DFT results

Compound; Symmetry; System; expt.; Theory; Result
tetragonal Ba₂Bi; I4/mmm, #139; -; -; DFT (r2SCAN); "a-axis length 5.314 Å; c-axis length 19.26 Å; crystal density 5.905 g/cm3; mean nearest-neighbour (NN) spacing 3.626 Å; average distance from Bi to its 9 nearest neighbors 3.761 Å"
tetragonal MgCdTe₂; P4̄m2, #115; -; -; rSCAN; electron effective mass m* 0.15 m₀
orthorhombic Al₂Ga₂P₃As; Amm2, #38; 1 + 1 superlattice; -; DFT-PBE; average volume per atom 21.5 A^3/atom
BiSbSe₃; -; 2D sheet; -; PET-OMat-S+D3(BJ) (machine-learned potential); E_form -0.27 eV per atom
rhombohedral Ni₃S₂; -; -; volume = 13.50 Å³/atom (diffraction); DFT-PBEsol; average volume per atom 12.8 A^3/atom
Ni; -; -; ordered moment = 0.6 μB (for Ni, reduced to saturation at 0 K); DFT (LDA); "average DOS within approximately ±0.4 eV of the Fermi level 1.518 states/eV per atom; spin polarization ratio near the Fermi energy -61.91 %; highest spin moment of any atom 0.616 μ_B"
GaS; -; 2D sheet, two layers, turned 180°, S over a hollow; -; optB88-vdW; bilayer E_bind per unit area 0.378 J/m²
SnPbSeTe; P4/mmm; -; -; MS2; calculated energy gap 0.00 eV